DFT results

[r2SCAN meta-GGA] paraelectric LiNbO3 in R-3c: EFG Vzz (Li) = 0.25 ×10²¹ V/m², EFG asymmetry parameter η at the Li site = 0.00, size of the Li NMR quadrupolar coupling CQ = 0.239 MHz, highest zero-field quadrupole resonance frequency of the Li nuclei = 0.120 MHz, EFG Vzz (Nb) = -0.54 ×10²¹ V/m², EFG asymmetry parameter η at the Nb site = 0.00; vs observed: LiNbO3 (R3c): quadrupole coupling 0.0552 MHz (for Li, for ⁷Li)
[r2SCAN meta-GGA] IrNaRb2O6 in Fm-3m: EFG Vzz (Rb) = 0.00 ×10²¹ V/m², EFG Vzz (Na) = 0.00 ×10²¹ V/m², EFG Vzz (Ir) = 0.00 ×10²¹ V/m², EFG Vzz (O) = 3.76 ×10²¹ V/m², EFG asymmetry parameter η at the O site = 0.00, size of the O NMR quadrupolar coupling CQ = 2.33 MHz